Simulation summary

[DFT-PBEsol] hafnium zirconium platinum antimonide (Hf3Zr3PtSb2) [P-62m, no. 189], under biaxial strain of -1% in the (0001) plane: atomic volume = 20.8 Å³/atom
[rev-vdW-DF2] Hf3PtS4Te4 [P2/m], +3% biaxial strain in the (100) plane: atomic volume = 26.7 Å³/atom
[DFT-PBEsol] Ba3SrNb2O9 [P63/mmc], +2% biaxial strain in the (0001) plane: atomic volume = 16.7 Å³/atom; vs experiment: unstrained Ba3SrNb2O9 (P63/mmc): volume 16.33 Å³/atom (diffraction)
[DFT-r2SCAN] Fe-Pd-Ru compound Fe2Pd8Ru [C2/m, no. 12]: atomic volume = 14.6 Å³/atom
[SevenNet-0 (machine-learned potential)] cadmium mercury zinc telluride (CdHgZnTe3) [I4mm, no. 107], under 1 GPa pressure: atomic volume = 27.0 Å³/atom
[DFT-r2SCAN] InGa5Al2P2As6 [Fmm2], -1.5% biaxial strain in the (001) plane: atomic volume = 22.4 Å³/atom
[DFT-r2SCAN] Cd2Mg6S5Te3 [P3m1, no. 156], under biaxial strain of -1% in the (0001) plane: atomic volume = 26.7 Å³/atom
[rev-vdW-DF2] HfZrSe2Te2 [P-3m1, no. 164], under biaxial strain of +1% in the (0001) plane: atomic volume = 27.9 Å³/atom
[DFT-HSE06] magnesium silver tin selenide (MgAg2SnSe4) [I-42m, no. 121]: atomic volume = 27.6 Å³/atom
[r2SCAN+D3(BJ)] SeO2 [Pmc21, no. 26], under biaxial strain of +1% in the (010) plane: atomic volume = 14.2 Å³/atom; vs experiment: unstrained SeO2 (P42/mbc): volume 14.58 Å³/atom (139 K, diffraction)
[PET-OMat-S (machine-learned potential)] NiFe2Se4 [C2/m], -0.75% biaxial strain in the (001) plane: atomic volume = 16.4 Å³/atom
[DFT-r2SCAN] calcium strontium oxide (CaSr4O5) [C2/m, no. 12]: atomic volume = 16.6 Å³/atom
[GFN1-xTB (tight binding)] bismuth telluride (Bi8Te3) [R-3m, no. 166], under biaxial strain of -1% in the (0001) plane: atomic volume = 32.2 Å³/atom
[HISS+SOC] PdAu6Al [I4/mmm]: atomic volume = 16.6 Å³/atom
[PET-OMat-S (machine-learned potential)] scandium tantalum cobalt silicide (ScTaCoSi2) [C2/m, no. 12]: atomic volume = 14.9 Å³/atom
[DFT-PBEsol] Ca-Y-Zn-Ga compound CaYZn2Ga4 [Amm2, no. 38]: atomic volume = 18.5 Å³/atom
[PET-OMat-S (machine-learned potential)] NaAgBaCrV2O8 [P3m1, no. 156]: atomic volume = 14.5 Å³/atom
[DFT-PBEsol] Mg-Zn compound Mg5Zn3 [Cmmm, no. 65]: atomic volume = 18.5 Å³/atom
[DFT-r2SCAN] Ti-Nb-Ni-Zn compound TiNbNi2Zn2 [P-3m1, no. 164]: atomic volume = 13.4 Å³/atom
[DFT (LDA)] yttrium copper selenide (Y3CuSe6) [P-1, no. 2], +3% [001] uniaxial strain: atomic volume = 23.5 Å³/atom
[r2SCAN+rVV10] tin nickel fluoride (Sn2NiF6) [P-3, no. 147], non-spin-polarized: atomic volume = 13.9 Å³/atom
[PET-OMat-S+D3(BJ) (machine-learned potential)] CBrN [Pmmn, no. 59]: atomic volume = 22.2 Å³/atom
[DFT-r2SCAN] Cr2B3 [Cmcm], +0.5% uniaxial strain along [010]: atomic volume = 7.8 Å³/atom; vs experiment: unstrained Cr2B3 (Cmcm): volume 8.10 Å³/atom (diffraction)
[DFT-r2SCAN] Mg2HgS2Te [Cmc21, no. 36]: atomic volume = 26.7 Å³/atom
[DFT-PBEsol] potassium thallium iodide (KTlI2) [R-3m, no. 166], under 6 GPa pressure: atomic volume = 33.3 Å³/atom
[BLYP] InGa4P2N2Sb [Cm, no. 8], under 5 GPa pressure: atomic volume = 19.4 Å³/atom
[DFT-PBEsol] lead tin zinc telluride (PbSn2ZnTe4) [P4mm, no. 99]: atomic volume = 29.8 Å³/atom
[DFT-PBEsol] tantalum phosphide (Ta4P5) [I4/m, no. 87]: atomic volume = 16.5 Å³/atom
[rev-vdW-DF2] Mo4SSe3Te4 [Cm, no. 8], under 8 GPa pressure: atomic volume = 20.1 Å³/atom
[DFT-r2SCAN] Hg4Ag [I4/m]: atomic volume = 23.1 Å³/atom
[DFT-HSE06] PbGeSi [P-3m1, no. 164], under biaxial strain of +2.4% in the (0001) plane: atomic volume = 26.2 Å³/atom
[DFT-r2SCAN] MgZn6Se5Te2 [R3m, no. 160]: atomic volume = 24.9 Å³/atom